Calculated properties

| Crystal | Space group | System | experiment | Method | Volume [Å³ per atom] |
|---|---|---|---|---|---|
| cubic PbZrO$_{3}$ | - | Pm-3m starting model | PbZrO3 (Pbam): volume 14.25 Å³/atom (300 K, diffraction) | DFT-PBE | 14.7 |
| LiScF$_{4}$ | R$\bar{3}$m | - | - | rSCAN | 11.0 |
| LaYGeI$_{2}$ | R3m | - | - | DFT (LDA) | 32.9 |
| NaHZnP$_{2}$O$_{7}$ | P$\bar{1}$ | - | volume 10.75 Å³/atom (diffraction) | MACE-MPA-0 (machine-learned potential) | 11.4 |
| Sr$_{2}$TiPbO$_{6}$ | P4/mmm | - | - | DFT-PBEsol | 13.8 |
| NbN | I4$_{1}$md | - | NbN (Fm-3m): volume 10.52 Å³/atom (diffraction) | DFT-PBE | 10.9 |
| Zr$_{5}$CN$_{4}$ | C2/m | - | - | LAK | 12.6 |
| In2AsF | P4/nmm | - | - | DFT-PBEsol | 21.7 |
| Sr$_{2}$HfTaO$_{6}$ | P4/mmm | - | - | SevenNet-0 (machine-learned potential) | 13.8 |
| PbCdSeTe | R3m | ε_[0001] = -0.8%, uniaxial | - | DFT-PBEsol | 27.5 |
| HfSn$_{2}$SiO$_{8}$ | P3m1 | - | - | SevenNet-0 (machine-learned potential) | 26.2 |
| ZrSnTe4 | P-3m1 | - | - | r²SCAN+D3(BJ) | 31.9 |
| 4H-SiC | - | +0.75% (0001) biaxial strain | unstrained SiC (R3m): volume 10.33 Å³/atom (diffraction) | DFT-r2SCAN | 10.5 |
| Zn2SeTe | P3m1 | - | - | DFT-PBE | 26.4 |
| YAlO$_{3}$ | R32 | at 2 GPa | YAlO3 (P63/mmc) at ambient pressure: volume 12.34 Å³/atom (diffraction) | DFT-PBEsol | 11.2 |
| Ag$_{3}$Sb$_{3}$Bi$_{2}$ | Pm | at 1.5 GPa | - | PET-MAD-S 1.6 (machine-learned potential) | 24.9 |